Computed values

[the study of a defect (r²SCAN+rVV10, against HSE06's band edges)] ordered Bi₂Se₀.₅S₂.₅ (#12), Cl at an interstitial site (Clᵢ): defect formation energy E_f (EF at midgap, most favorable chemical potentials) = 0.17 eV, ΔEf of the interstitial (EF at mid-gap, μ of the pure element) = -1.19 eV
[rev-vdW-DF2] RuW7S16 (Amm2): ρ = 7.28 g/cm^3, signed distance to the hull of all other phases (positive above) = 82 meV/atom
[r²SCAN] indium tungstate (#60): magnetic moment per atom = 0.00 μ_B/atom
[r²SCAN+U] calcium stannate (#62): shear modulus = 89 GPa, elastic modulus = 227 GPa; vs experiment: shear modulus 89.3 GPa (powder, ultrasonic interferometry)
[r²SCAN+rVV10] cubic STO: computed band-gap energy = 2.27 eV; vs experiment: band gap 3.2 eV (298 K)
[r²SCAN+rVV10] ordered Mg₀.₇₅Zn₀.₂₅Se (#121): magnetic moment per atom = 0.00 μ_B/atom
[r²SCAN] Y4SbO4(PO4)3 (P1), no spin: ρ = 4.78 g/cm^3, E_coh = 6.11 eV/atom
[r²SCAN] Zr₅SiSb₃ (#193): γ (most stable face and termination) = 0.65 J m⁻², Φ (lowest-energy face, lowest-energy termination) = 4.22 eV
[r²SCAN+rVV10] CePt2In6Pb (I4/mmm): bulk modulus K = 83 GPa
[r²SCAN] Sr₂₃PtNb₄O₃₂ (#38): ρ = 4.94 g/cm^3, E_coh = 5.63 eV/atom
[r²SCAN] Dy₃OsSi₃ (#12): volume per atom = 20.1 Å³/atom
[r²SCAN] Y2TeS (R3m): ρ = 5.60 g/cm^3, signed distance to the hull of all other phases (positive above) = 15 meV/atom, E_coh = 5.30 eV/atom, density of states at the Fermi energy = 0.09 per eV per atom
[r²SCAN, against HSE06's band edges] coesite (SiO2) (C2/c), interstitial As: depth of the donor charge transition level from the CBM = 4.19 eV, acceptor energy level EA measured from the top of the valence band = 5.12 eV, depth ΔE of the deepest defect level from the closer of Ec and Ev = 3.52 eV
[r²SCAN] ZnGaAsS (#160): bulk modulus K = 72 GPa
[r²SCAN] (0 2 1)-oriented ordered ZnSe₀.₉₃₇₅S₀.₀₆₂₅ surface (#8): surface energy per unit area = 0.39 J m⁻²
[r²SCAN] GdAu₂ (#139): ρ = 14.24 g/cm^3, signed distance to the hull of all other phases (positive above) = -64 meV/atom, E_coh = 4.47 eV/atom, density of states at the Fermi energy = 0.40 per eV per atom